DFT results

Calculations on indium incorporated on the tin sublattice (next to 2 S and 4 Se) in Sn3GeS3Se5 [Pm, #6] (site fraction 1/6) with DFT-PBEsol yield a calculated widest band gap in the vicinity of the Fermi level of 0.209 eV and a calculated highest occupied to lowest unoccupied eigenvalue gap of 0.000 eV.
Calculations on CdZn5S6 [R3, #146] with DFT (LDA) yield a calculated widest band gap in the vicinity of the Fermi level of 2.127 eV and a calculated highest occupied to lowest unoccupied eigenvalue gap of 2.127 eV.
Calculations on iridium incorporated on the magnesium sublattice in wurtzite-derived Mg2PN3 (site fraction 1/12) with DFT-HSE06 yield a calculated widest band gap in the vicinity of the Fermi level of 2.299 eV, a calculated highest occupied to lowest unoccupied eigenvalue gap of 2.299 eV, a total spin moment per cell of 1 Bohr magnetons and a maximum local spin moment of 0.539 Bohr magnetons. Experimentally, undoped Mg2PN3 (Cmc21) has a band gap of 5.0 eV (powder, diffuse reflectance).
Calculations on LaAuS2 [Pnnm, #58] with DFT-HSE06 yield a calculated widest band gap in the vicinity of the Fermi level of 2.380 eV and a calculated highest occupied to lowest unoccupied eigenvalue gap of 2.380 eV.
Calculations on Pd2AgS3 [P-3m1, #164] with mBEEF yield a calculated widest band gap in the vicinity of the Fermi level of 0.217 eV and a calculated highest occupied to lowest unoccupied eigenvalue gap of 0.217 eV.
With DFT-HSE06, we obtain for a neutral missing aluminum atom in Ta2Ir2AlSb [Fdd2, #43] (24 atoms/cell) a calculated widest band gap in the vicinity of the Fermi level of 0.253 eV and a calculated highest occupied to lowest unoccupied eigenvalue gap of 0.000 eV.
Calculations on oxygen incorporated on the sulfur sublattice (site 2 of 3) in orthorhombic CZSiS (site fraction 1/16) with DFT-HSE06 yield a calculated widest band gap in the vicinity of the Fermi level of 2.618 eV and a calculated highest occupied to lowest unoccupied eigenvalue gap of 2.618 eV. In the lab, undoped Cu2ZnSiS4 (orthorhombic wurtz-stannite, Pmn21) shows an optical gap of 3.25 eV (optical band edge).
With DFT (LDA), we obtain for mercury incorporated on the zinc sublattice in ZrCuSiAs-type LaZnAsO (site fraction 1/8) a calculated widest band gap in the vicinity of the Fermi level of 0.420 eV and a calculated highest occupied to lowest unoccupied eigenvalue gap of 0.420 eV. Measurements on undoped LaZnAsO (tetragonal ZrCuSiAs-type, P4/nmm) find a band gap of 1.5 eV (quoted from earlier work).